When C2H12F6N6Ti [C2/m] (+2.4% biaxial strain in the (001) plane) is calculated with r2SCAN+rVV10, the total energy per atom referenced to zero strain is 2.528 meV/atom and the mean biaxial stress (tension positive) is 1.719 GPa.
We ran MEAM (force field) on L12 Pt3Ti ([110] axis strained uniaxially by -3%) and found that its average volume per atom is 15.2 Å3/atom. Measurements on unstrained Pt3Ti (Pm-3m) find a volume of 14.80 Å³/atom (diffraction).
When tantalum monoarsenide [I4_1md] is calculated with PET-OMat-S (machine-learned potential) (remark: without LO-TO splitting), the ω_max(Γ) is 254 1/cm. Experiment gives it a highest zone-centre phonon of 261 cm⁻¹ (at room temperature, by polarised Raman scattering, on a single crystal).
We ran PET-OMAD-S (machine-learned potential) on Cs6OSe2 [P-3m1] (at 1 GPa) and found that its average volume per atom is 34.5 Å3/atom.
We ran DFT-LDA on ZrTe2 [R-3m] and found that its average volume per atom is 29.4 Å3/atom.
When CoH6La [R-3m] is calculated with GGA-PBEsol, the calculated E_gap is 1.56 eV.
We ran HSE on Mg5NiIn [P4/mmm] and found that its density of states within about 0.2 eV of the Fermi energy is 0.294 states/eV per atom.
We ran HSE on As3BGa4Sb2 [Cm] and found that its calculated E_gap is 0.94 eV.